DFT results

* Ag₂Cl₆Zn (C2/m): r²SCAN+rVV10 theoretical Eg^dir 0.71 eV
* BaMn₂Sb₂ (I4/mmm): DFT-HSE06 theoretical Eg^dir 1.08 eV, theoretical fundamental gap including spin–orbit effects 0.72 eV; vs experimental value: band gap = 0.41 eV (tetragonal ThCr2Si2-type, four-probe electrical resistivity)
* BeN₄Na₂ (Aea2): DFT-r2SCAN theoretical Eg^dir 1.59 eV
* ordered Na₀.₅Li₀.₅AsSe₂ (Pc): DFT-HSE06 theoretical Eg^dir 1.54 eV
* BaCuP₃Si₂ (P2₁/m): DFT-r2SCAN theoretical Eg^dir 1.33 eV
* KGeP (P63mc): r²SCAN+rVV10 theoretical Eg^dir 1.23 eV
* γ-dipotassium carbonate: DFT-HSE06 theoretical Eg^dir 5.77 eV
* Rh2O3 (R-3c): DFT-HSE06 theoretical Eg^dir 2.73 eV, density 8.10 g/cm³; vs experimental value: density = 8.2 g/cm³ (rhombohedral); Rh2O3 (III, Pbca): band gap = 1.2 eV
* KHTe (R3m): DFT-HSE06 theoretical Eg^dir 3.47 eV
* CsInS₆Si₂ (I4/mcm): DFT-HSE06 theoretical Eg^dir 3.01 eV
* FeNiP₄ (P2₁): DFT-HSE06 theoretical Eg^dir 1.02 eV
* KNbO₆W (P1): DFT-r2SCAN theoretical Eg^dir 3.35 eV
* Li3Au2I5 (C222): DFT-HSE06 theoretical Eg^dir 3.08 eV, theoretical fundamental gap including spin–orbit effects 2.98 eV
* F₃KMoO₃Rb₂ (R3): DFT-HSE06 theoretical Eg^dir 5.54 eV
* antimonyl chloride (C2/m): DFT-r2SCAN theoretical Eg^dir 3.20 eV
* NbVO5 (Pmn21): r²SCAN+D4 theoretical Eg^dir 2.36 eV